compound; symmetry; case; functional; result; experiment
Al2PSb; P-4m2; at 1 GPa; PET-OMAD-S+D3(BJ) (machine-learned potential); "mean lattice thermal conductivity at 300 K 29.10 W/(m K); lattice thermal conductivity across the c axis at 300 K 31.04 W/(m K); lattice thermal conductivity along the c axis at 300 K 25.23 W/(m K); mean lattice thermal conductivity at 300 K with a single isotope of each element 29.62 W/(m K)"; -
tetragonal Al2BN3; I-4m2; -; PET-OMat-S (machine-learned potential); "mean lattice thermal conductivity at 300 K 38.38 W/(m K); lattice thermal conductivity across the c axis at 300 K 42.97 W/(m K); lattice thermal conductivity along the c axis at 300 K 29.19 W/(m K); mean lattice thermal conductivity at 300 K with a single isotope of each element 38.70 W/(m K)"; -
cubic zinc oxide; F-43m; -; DFT (PBEsol); "mean lattice thermal conductivity at 300 K 52.39 W/(m K); mean lattice thermal conductivity at 300 K with a single isotope of each element 58.86 W/(m K)"; ZnO (wurtzite, P63mc): thermal conductivity 60 W/(m K) (300 K)
cubic SrF2; Fm-3m; -3.6% biaxial strain in the (001) plane; PET-OMat-S (machine-learned potential); "mean lattice thermal conductivity at 300 K 10.18 W/(m K); lattice thermal conductivity across the c axis at 300 K 9.748 W/(m K); lattice thermal conductivity along the c axis at 300 K 11.03 W/(m K); mean lattice thermal conductivity at 300 K with a single isotope of each element 10.19 W/(m K)"; "unstrained SrF2 (Fm-3m): thermal conductivity 9.035 W/(m K) (300 K), thermal conductivity 8 W/(m K) (single crystal); unstrained SrF2 (cubic, Fm-3m): thermal conductivity 8.3 W/(m K) (single crystal, 300 K)"